Simulation summary

CePu₂H₈ (Immm, No. 71) by r2SCAN -> volume 10.7 Å³/atom
Ba₂TaSe₂S₂ (I4/mmm, No. 139) by r2SCAN+rVV10 -> states at Fermi level with spin-orbit coupling 0.27 per eV per atom
bismuth sesquioxide (P4₂/nmc, No. 137) by r2SCAN -> hole mass (in the ab plane) 2.0 m_e, hole mass (along c) 2.6 m_e
AgCd₂GaSe₂S₂ (Pm, No. 6) by r2SCAN+rVV10 -> field gradient Vzz (Ag) 8.47 ×10²¹ V/m², field gradient's asymmetry (Ag) 0.70, field gradient Vzz (Ga) -5.67 ×10²¹ V/m², field gradient's asymmetry (Ga) 0.36, quadrupole coupling size (Ga) 23.5 MHz, highest NQR line (Ga) 12.0 MHz
K₂ScNp₃O₁₂ (R3̄m, No. 166) by r2SCAN -> nearest neighbours (Np–O) 1.92 Å, nearest neighbours (Sc–O) 2.09 Å, nearest neighbours (K–O) 3.09 Å
Ba₃Si₂As₄ (C2/c, No. 15) by r2SCAN+SOC -> valence spin splitting 0.00 meV, valence spin splitting coefficient α 0.00 eV Å, conduction spin splitting 0.00 meV, conduction spin splitting coefficient α 0.00 eV Å
HfPo (P63/mmc) by r2SCAN -> formation energy -0.17 eV/atom
K₂Pb₂USe₆ (C2/m, No. 12) by r2SCAN+SOC -> valence spin splitting 0.00 meV, valence spin splitting coefficient α 0.00 eV Å, conduction spin splitting 0.00 meV, conduction spin splitting coefficient α 0.00 eV Å
SrMgPd₅P₂ (P4/mmm, No. 123) by r2SCAN -> volume 16.3 Å³/atom
IrPdSi (Pnma), 193Ir Mössbauer spectrum by r2SCAN -> isomer shift against Ir metal (Ir) -0.38 mm/s
Mg5Zn3In3 (P1) by r2SCAN -> mean Bader charge (Mg) 1.46 e, mean Bader charge (Zn) -1.53 e, mean Bader charge (In) -0.90 e
Rb₃Dy₂HoO₆ (C2/m, No. 12) by r2SCAN -> hole mass (along a) 1.9 m_e, hole mass (along b) 2.0 m_e, hole mass (normal to the ab plane) 3.6 m_e
Ca₈Cu₂Al (C2/m, No. 12) by r2SCAN -> absorption of a small sphere in water (400 to 700 nm) 48 μm²/μm³, absorption of a small sphere in water (700 to 1350 nm) 5.5 μm²/μm³
Ti₂BiS (R3m, No. 160) by r2SCAN -> plasma frequency 3.78 eV, rms Fermi velocity 3.62 ×10⁵ m/s, resistivity times mean free path 13.7 ×10⁻¹⁶ Ω m², lowest plasma frequency 3.76 eV, highest plasma frequency 3.81 eV, resistivity times mean free path along best axis 13.2 ×10⁻¹⁶ Ω m²
TiRuRhAl (F4̄3m, No. 216) by r2SCAN -> calculated band gap 0.08 eV
RhPS (Pca2₁, No. 29) by r2SCAN -> bulk modulus 170 GPa
K₆OCl₄ (R3̄c, No. 167) by HSE06 -> calculated least direct gap 3.23 eV, calculated band gap with spin-orbit coupling 3.23 eV
Hf₅Ga₆ (Cmmm, No. 65) by r2SCAN -> colour CIELAB (L*) 73, colour CIELAB (a*) 2, colour CIELAB (b*) 4, colour CIELAB (C*) 4
La₂SnSb₄ (P4̄m2, No. 115) by r2SCAN+rVV10 -> interband ε2 (3 eV) 16, interband ε2 (5 eV) 9.3
Li2MnNpO6 (R3) by r2SCAN -> magnetisation 0.45 T
Y₃RhPt₂Sn₃ (P6̄2m, No. 189) by r2SCAN -> interband ε2 (0.5 eV) 11, interband ε2 (0.75 eV) 8.6, interband ε2 (1 eV) 6.8, interband ε2 (1.25 eV) 16, interband ε2 (1.5 eV) 25, interband ε2 (2 eV) 18
SrAg₄Au₂ (Cmmm, No. 65) by r2SCAN -> mean Bader charge (Sr) 1.46 e, mean Bader charge (Ag) 0.00 e, mean Bader charge (Au) -0.74 e
MgCo6Ge6 (P6/mmm) by r2SCAN -> volume 12.8 Å³/atom [experimental value: volume = 13.27 Å³/atom (diffraction)]
CaAl2Se2S2 (Cccm) by r2SCAN -> mean Bader charge (Ca) 1.58 e, mean Bader charge (Al) 2.30 e, mean Bader charge (Se) -1.51 e, mean Bader charge (S) -1.58 e
Sc₅Pt₂Sb (I4/mcm, No. 140) by r2SCAN -> mean Bader charge (Sc) 1.44 e, mean Bader charge (Pt) -2.42 e, mean Bader charge (Sb) -2.17 e
TeO2 (Pmc21) by r2SCAN+SOC -> valence spin splitting 13 meV, conduction spin splitting 0.00 meV, conduction spin splitting coefficient α 0.11 eV Å
Mg2Co3P (R-3m) by r2SCAN -> shear modulus 91.9 GPa, Young's modulus 228 GPa, Poisson ratio 0.24, density 5.65 g/cm³, hydrostatic bulk modulus 146 GPa, universal anisotropy index 0.20
NbVWRu (F4̄3m, No. 216) by r2SCAN -> electrons per atom (filled shells, Nb 4d) 4.2, band centre from the Fermi level (filled shells, Nb 4d) -3.18 eV, electrons per atom (filled shells, V 3d) 3.8, band centre from the Fermi level (filled shells, V 3d) -2.35 eV, electrons per atom (filled shells, W 5d) 5.1, band centre from the Fermi level (filled shells, W 5d) -2.58 eV
Cu₂SnTe₄ (I4̄2m, No. 121) by r2SCAN+rVV10 -> field gradient Vzz (Cu) -0.28 ×10²¹ V/m², field gradient's asymmetry (Cu) 0.00, quadrupole coupling size (Cu) 1.48 MHz, highest NQR line (Cu) 0.742 MHz, field gradient Vzz (Sn) 1.74 ×10²¹ V/m², field gradient's asymmetry (Sn) 0.00
AgSbTeSe (Cm) by r2SCAN+rVV10 -> states at Fermi level with spin-orbit coupling 0.02 per eV per atom
ScGa (Cmmm, No. 65) by r2SCAN -> field gradient Vzz (Sc) -0.49 ×10²¹ V/m², field gradient's asymmetry (Sc) 0.19, quadrupole coupling size (Sc) 2.60 MHz, highest NQR line (Sc) 0.554 MHz, field gradient Vzz (Ga) -5.74 ×10²¹ V/m², field gradient's asymmetry (Ga) 0.79
CoPd5Te (P4/mmm) by r2SCAN -> sizes of spin moments (with spin-orbit coupling, Co) 2.45 μB